Simulation summary

As measured, VFe (Pm-3m) has a volume of 12.32 Å³/atom (diffraction). r2SCAN meta-GGA predicts that CsCl-type VFe has an average volume per atom of 13 Å³ per atom.
r2SCAN meta-GGA gives Hf2Rh5Sb (Pbam) an average volume per atom of 16 Å³ per atom.
r2SCAN+rVV10 gives C15H11IO4 (P-1) an average volume per atom of 11 Å³ per atom.
r2SCAN meta-GGA predicts that YWO4Cl (C2/m) has an average volume per atom of 17 Å³ per atom.
r2SCAN+rVV10 gives C20H5F5 (P-1) an average volume per atom of 12 Å³ per atom.
r2SCAN meta-GGA predicts that Ca2MgRh4Ga3 (P-4m2) has an average volume per atom of 18 Å³ per atom.
r2SCAN meta-GGA predicts that MnAu6Zn12 (R-3) has an average volume per atom of 16 Å³ per atom.
r2SCAN meta-GGA predicts that Sr2Ni3Sb4 (P-4m2) has an average volume per atom of 23 Å³ per atom.
r2SCAN+U+rVV10 gives Hg2In3TiCl6 (C2/m) an average volume per atom of 29 Å³ per atom.
Experiment gives HfO2 (P21/c) a volume of 11.53 Å³/atom (diffraction). r2SCAN meta-GGA gives hafnium oxide (HfO2) (Pbcn) an average volume per atom of 12 Å³ per atom.
r2SCAN+rVV10 gives Cs2Br3Cl6 (C2/c) an average volume per atom of 33 Å³ per atom.
r2SCAN+rVV10 gives Cs3Y3NpSe8 (R-3m) an average volume per atom of 34 Å³ per atom.